Calculated properties

ordered In₀.₅Al₀.₅P₀.₂₅Sb₀.₅As₀.₂₅ in Pmm2 by HSE → average nearest-neighbor distance around Sb (CN = 4) 2.708 angstrom
TaNbTiSnS8 in P-1 by MN15-L → near-Fermi-level density of states (DOS, window half-width ≈ 0.4 eV) 0.415 states/eV per atom
barium iron tantalate in Fm3̄m by PBEsol+SOC (remark: not the ground state) → net magnetic moment μ 0.50 μ_B/atom
CuRu₂Ta in I4̄m2 by r²SCAN (remark: doubtful) → ρ(300 K) 91.3 μΩ·cm
PbS₂Se₂Sn₂Zn in Cm by DFT-LDA → conduction-band effective mass 0.22 m₀
LiBaAs in P-6m2 by DFT-LDA → polycrystalline shear modulus in the Voigt-Reuss-Hill approximation 26.06 GPa, E_Hill 64.46 GPa, second-order elastic constant C11 83.21 GPa, second-order elastic constant C12 24.73 GPa, second-order elastic constant C13 16.40 GPa
CaSe₂SnSr₂Te₂ in P2/m, shear strain of +1.2% between the [001] and [010] directions by HSE → calculated electronic band gap 2.30 eV
Rh₇Ta in Fm3̄m by r²SCAN → ΔEf -0.29 eV/atom
Ge₂MnSe₄ in R3̄m, P = 2 GPa by rVV10 → near-Fermi-level density of states (DOS, window half-width ≈ 0.2 eV) 0.436 states/eV per atom, spin polarization ratio near the Fermi energy -28.09 %, largest local magnetic moment (spin contribution) 2.881 μB
AuHf₄Rh in P4/mmm by PET-MAD-S 1.6 (machine-learned potential) → polycrystalline shear modulus in the Voigt-Reuss-Hill approximation 48.19 GPa, E_Hill 128.5 GPa, second-order elastic constant C11 179.2 GPa, second-order elastic constant C12 94.83 GPa, second-order elastic constant C13 114.0 GPa, second-order elastic constant C33 154.3 GPa
Mg₂PtSr in R3m by SevenNet-l3i5 (machine-learned potential) → atomic volume 26.6 A^3/atom
SiGe in R-3m, +3% biaxial strain in the (11-20) plane, other dimensions held by PET-OMat-S (machine-learned potential) (remark: without LO-TO splitting) → highest Γ-point phonon frequency 454 cm-1; vs measured: Si0.5Ge0.5 (diamond-type random alloy, Fd-3m): highest zone-centre phonon 490 cm⁻¹ (film, 300 K, Raman scattering)
CuGeP2 in I-42d, -1% biaxial strain in the (001) plane by PET-OMat-S (machine-learned potential) (remark: without LO-TO splitting) → highest Γ-point phonon frequency 346 cm-1
2H-aluminum monophosphide by HSE → calculated electronic band gap 2.67 eV; vs measured: AlP (phase not stated): band gap 2.5 eV (indirect, at low temperature)
CLaMo₂Si₂ in P4/mmm, uniaxial strain ε = +1.6% along [110] by r²SCAN → atomic volume 16.5 A^3/atom
ScGaN2 in P3m1, -4.5% uniaxial strain along [1-100] by GGA-PBEsol → lowest Γ-point phonon frequency excluding acoustic modes (imaginary reported as negative) 133.5 cm-1
AsIn₃Te₄Zn in P1, cell parameters taken from ZnIn₃AsSe₄ by r²SCAN (remark: without LO-TO splitting) → highest Γ-point phonon frequency 264 cm-1
BaLaP₂Pd₂ in P3̄m1, P = 6 GPa by HSE → calculated electronic band gap 0.00 eV
O₈Sc₄Ti in C2/m, +1.5% (010) biaxial strain by rev-vdW-DF2 → energy difference ΔE with respect to the unstrained lattice 4.246 meV per atom, mean biaxial stress (tension positive) 3.667 GPa
NaRhSe2 in R-3m by GGA-PBEsol → direction-averaged hole mass mh (harmonic mean) 1.494 m₀, polycrystalline shear modulus in the Voigt-Reuss-Hill approximation 27.87 GPa, E_Hill 72.02 GPa, second-order elastic constant C11 130.3 GPa, second-order elastic constant C12 45.11 GPa
HfNZnZr in C2/m by BEEF-vdW → near-Fermi-level density of states (DOS, window half-width ≈ 0.4 eV) 0.431 states/eV per atom
In2AlAs3 in Cm by GGA-PBEsol → atomic volume 21.8 A^3/atom
K2Ba2BiSb in P-4m2 by DFT-LDA → ΔEf -0.76 eV/atom
K2NaLiSSe in Pmm2 by r²SCAN → ω_max(Γ) of the simulation cell 323.7 cm-1, energy relative to the composition-weighted average of K₂Li₂SSe and K₂Na₂SSe in their P4mm forms 25.18 meV per atom